BLYP gives orthorhombic Ti4V4CN7 in Amm2 a density of states within about 0.4 eV of the Fermi level of 0.612 states/eV per atom and a spin polarisation near the Fermi level of 14.11 %.
DFT (PBE) predicts that monoclinic Pb3Si5C4Ge4 in Pm has a density of states within about 0.4 eV of the Fermi level of 0.315 states/eV per atom.
LAK predicts that orthorhombic HfNb2TiO8 in Cmm2 (-3% axial strain in the [001] direction) (remark: doubtful) has a density of states within about 0.4 eV of the Fermi level of 0.487 states/eV per atom.
WC predicts that monoclinic Ta6C5 in C2/m has a density of states within about 0.4 eV of the Fermi level of 0.315 states/eV per atom.
r2SCAN meta-GGA gives hexagonal FeGe in P6/mmm (spins alternating (0001) planes) a density of states within about 0.4 eV of the Fermi level of 0.545 states/eV per atom and a largest spin moment on one atom of 2.099 μB. In the lab, FeGe (P6/mmm) shows an ordered moment of 1.6 μB (single crystal, for Fe, 4.2 K, single-crystal neutron diffraction).
DFT (PBEsol) predicts that monoclinic NbWS4 in P2_1/c (external pressure of 5 GPa) has a density of states within about 0.4 eV of the Fermi level of 0.920 states/eV per atom.
r2SCAN+SOC predicts that tetragonal Ba2TaSnO6 in P4/mmm has a density of states within about 0.4 eV of the Fermi level of 0.145 states/eV per atom.
DFT (PBEsol) predicts that monoclinic Al5BN3P3 in Cm (external pressure of 12 GPa) has a density of states within about 0.4 eV of the Fermi level of 0.149 states/eV per atom.
vdW-DF-C09 gives Ti6AlSiC4 in P-6m2 (-2.25% biaxial strain in the (0001) plane) a density of states within about 0.4 eV of the Fermi level of 0.320 states/eV per atom.
DFT (PBEsol) gives cubic indium metal in Pm-3m a density of states within about 0.4 eV of the Fermi level of 0.521 states/eV per atom.
DFT (PBEsol) gives hexagonal WMo2N3 in P6_3/mmc ((0001)-plane biaxial strain: -1.6%) a density of states within about 0.4 eV of the Fermi level of 0.457 states/eV per atom, an energy relative to the unstrained cell of 12.38 meV/atom and a mean in-plane stress, positive in tension of -12.45 GPa.
DFT (PBE) gives tetragonal TaZr2NbO8 in P-4m2 (external pressure of 5 GPa) (remark: doubtful) a density of states within about 0.4 eV of the Fermi level of 0.521 states/eV per atom.